Calculated properties

Within PET-OMAD-S (machine-learned potential), ZrMoN₂ [No. 123] is found to have a bulk elastic modulus of 288 GPa. Within DFT-PBE, WN [No. 186] is found to have a bulk elastic modulus of 301 GPa. When WN (P-6m2) is measured, the bulk modulus is 342 GPa (powder, hydrostatic volume compression). Within SevenNet-l3i5 (machine-learned potential), Mg₂C₂O₃Se₃ [No. 5] is found to have a bulk elastic modulus of 26 GPa. ScCo₃P₂ [No. 191] was studied in PET-OMat-S (machine-learned potential), where its bulk elastic modulus equals 180 GPa. Within MACE-MPA-0 (machine-learned potential), Hf₂CrN₃ [No. 15] is found to have a bulk elastic modulus of 211 GPa. A-type Sc₂O₃ was studied in MACE-MPA-0 (machine-learned potential), where its bulk elastic modulus equals 169 GPa. When Sc2O3 (Ia-3) is measured, the bulk modulus is 189 GPa (powder, equation of state). Sc2Ge2Se5 [P-3m1] was studied in rVV10, where its bulk elastic modulus equals 42 GPa. Within revTPSS, rock-salt ScBi is found to have a bulk elastic modulus of 64 GPa. Within MACE-MPA-0 (machine-learned potential), Ta₃W₅ [No. 47] is found to have a bulk elastic modulus of 322 GPa. B2 FeSi was studied in DFT-PBEsol, where its bulk elastic modulus equals 260 GPa. Measurements on FeSi (Pm-3m) find a bulk modulus of 225 GPa (powder, experimental equation of state to 67 GPa). Within PET-OMAD-S (machine-learned potential), W₃ZrO₈ [No. 10] is found to have a bulk elastic modulus of 258 GPa. Within MACE-MPA-0 (machine-learned potential), AuNaTe₄ [No. 13] (remark: doubtful: it relaxed to a cell whose proportions differ from the given one's by over 8%) is found to have a bulk elastic modulus of 21 GPa. Within DFT-r2SCAN, Mg₃Hg₃Zn₂Se₈ [No. 35] is found to have a bulk elastic modulus of 53 GPa. Within SevenNet-0 (machine-learned potential), In₂Ga₃Al₃N₈ [No. 8] is found to have a bulk elastic modulus of 174 GPa. Within PET-OMAD-S (machine-learned potential), Al₅P₃AsSb [No. 160] is found to have a bulk elastic modulus of 71 GPa. Pb₆CdZnSe₈ [No. 10] was studied in GFN1-xTB (tight binding), where its bulk elastic modulus equals 72 GPa. Within PET-MAD-S 1.6 (machine-learned potential), Nb₂CSi [No. 166] is found to have a bulk elastic modulus of 197 GPa. Within DFT-PBE, antiperovskite Fe₃PdN is found to have a bulk elastic modulus of 197 GPa. Within DFT-PBE, MgCdZn2O4 [P3m1] is found to have a bulk elastic modulus of 112 GPa. Within DFT-PBE, MgHgZn2S4 [P3m1] is found to have a bulk elastic modulus of 60 GPa. Within PET-OMat-S (machine-learned potential), ZrC [No. 225] (cell parameters taken from TaC) is found to have a bulk elastic modulus of 388 GPa. When unstrained ZrC (cubic, Fm-3m) is measured, the bulk modulus is 223 GPa (polycrystal, 293 K). CrMoN2 [R-3m] was studied in MACE-MPA-0 (machine-learned potential) (remark: not the ground state; doubtful: it relaxed to a cell whose proportions differ from the given one's by over 8%), where its bulk elastic modulus equals 220 GPa. Within MACE-MPA-0 (machine-learned potential), Fe₃MnPt₃Ni₅ [No. 47] is found to have a bulk elastic modulus of 205 GPa. Within DFT-PBE, VZrC₂ [No. 123] is found to have a bulk elastic modulus of 241 GPa.